At the vdW-DF2 level, a 2D sheet of BrCl$_{3}$N$_{4}$Ti$_{4}$ (Fmm2, #42) (N = 2 layers) (remark: doubtful) shows an ionization potential of 6.8 eV.
At the PBEsol+D3(BJ) level, a neutral Ga-on-Se antisite in a sheet of GaSe (36-atom cell) (remark: doubtful) shows a net spin moment of the cell of 0.998 μB.
According to DFT (PBE), the (110) surface plane of fluorite-type cobalt disilicide (Fm$\bar{3}$m, #225) (film thickness 3.8 Å) has a density of states within about 0.2 eV of the Fermi level of 0.637 states/eV per atom.
In the lab, PbSe (Fm-3m) shows a volume of 28.67 Å³/atom (298 K, diffraction). At the PET-MAD-S 1.6 (machine-learned potential) level, clausthalite (lead selenide) shows a volume of 30 Å³ per atom.
At the DFT (PBEsol) level, the (110) surface plane of fcc calcium (Fm$\bar{3}$m, #225) (film thickness 17.4 Å) shows a distance between the film's outermost nuclei of 15.32 Å.
At the r2SCAN+D3(BJ) level, a sheet of Mg3ICl5 (P31m) (2 layers) shows a mean distance to the nearest neighbour of 2.535 Å, a height between the outermost atoms of 9.551 Å and a mean spacing of the layers of 6.347 Å.
According to DFT (PBEsol), a neutral vacant P site in AsIn$_{2}$P (P3m1, #156) (36-atom supercell) (remark: doubtful) has a net spin moment of the cell of 0.233 μB and a largest spin moment on one atom of 0.010 μB.
When CuInSe2 (I-42d) is measured, the band gap is 1.0 eV. At the HSE06 hybrid DFT level, chalcopyrite CuInSe2 (I-42d) shows a calculated band gap of 0.8 eV.
At the DFT (PBEsol) level, CdMg$_{2}$O$_{4}$Zn (P4mm, #99) shows a mean electron effective mass of 0.24 electron masses.
At the DFT-LDA level, the (110) surface plane of Cu (copper) (film thickness 3.8 Å) shows a density of states within about 0.2 eV of the Fermi level of 0.366 states/eV per atom.
At the DFT (PBEsol) level, the (11$\bar{2}$0) surface plane of AgCl$_{2}$Li (R$\bar{3}$m, #166) (film thickness 5.6 Å) shows a mean distance to the nearest neighbour of 2.431 Å, a distance between the film's outermost nuclei of 3.759 Å and a shortest distance between two atoms of 2.314 Å.
According to HSEsol, ScAlN2 (R-3m) has a calculated widest gap near the Fermi level of 1.868 eV and a calculated gap between filled and empty levels of 1.868 eV.
According to DFT (PBE), the (100) surface plane of GeTeZr (P4/nmm, #129) (film thickness 3.8 Å) has a work function of 4.4 eV.
In experiments on In2O3 (Ia-3), the electron affinity is 4.5 eV. According to DFT-LDA, the (0001) surface of corundum-type In2O3 (R-3c) (4.8 Å film) has an electron affinity of 4.6 eV.
According to DFT (PBEsol), In2Ga2P3As (Amm2) has a transverse speed of sound in a polycrystal of 2.832 km/s and an elastic Debye temperature of 328.6 K.
At the r2SCAN meta-GGA level, NaAu (sodium auride) (Pm$\bar{3}$m, #221) shows a density of 8.817 g/cm³, a mean distance to the nearest neighbour of 2.997 Å, a mean distance from Au to its 8 nearest neighbours of 2.997 Å and a mean distance from Na to its 8 nearest neighbours of 2.997 Å.
At the r2SCAN meta-GGA level, the (10$\bar{1}$0) surface plane of AgLi$_{6}$Zn (R$\bar{3}$m, #166) (film thickness 6.5 Å) shows a work function of 2.8 eV.
According to r2SCAN meta-GGA, an As atom occupying a S lattice site (next to 1 Ca and 3 Cd) in Ca$_{2}$CdHgS$_{4}$ (P3m1, #156) (site fraction 1/16) has a net spin moment of the cell of 1 μB and a largest spin moment on one atom of 0.405 μB.
At the HSE06@PBE level, Al$_{2}$Ga$_{2}$GeO$_{8}$ (C2/m, #12) shows a calculated widest gap near the Fermi level of 4.949 eV and a calculated gap between filled and empty levels of 4.949 eV.
According to DFT (PBEsol), the (11-20) surface of InGaN2 (R-3m) (4.7 Å film) has a surface energy of 1.8 J/m².
According to r2SCAN+rVV10, a sheet of Pt2SSe3 (Pm) (1 layer) (remark: doubtful) has an ionization potential of 6.3 eV.
According to DFT (PBEsol), a thin (11$\bar{2}$0)-oriented layer of AgAu (approximately 9 Å thick, {110} in cubic notation, with palladium replacing the outermost silver) has a density of states within about 0.2 eV of the Fermi level of 0.344 states/eV per atom.
At the DFT (PBEsol) level, the (001) surface plane of C38-type manganese aluminum germanide (film thickness 11.7 Å) (remark: doubtful) shows a spin polarisation near the Fermi level of -8.17 %.
In experiments on Co2MnSi (Fm-3m), the volume is 11.09 Å³/atom (diffraction). At the DFT-LDA level, Heusler Co2MnSi (Fm-3m) shows a volume of 10 Å³ per atom.